Simulation summary

1. SiS2 (P3121): r2SCAN+rVV10 formation energy from the elements -0.6 eV per atom [experiment: SiS2 (Ibam): formation enthalpy -250 kJ/mol (298 K, thermochemical tables)]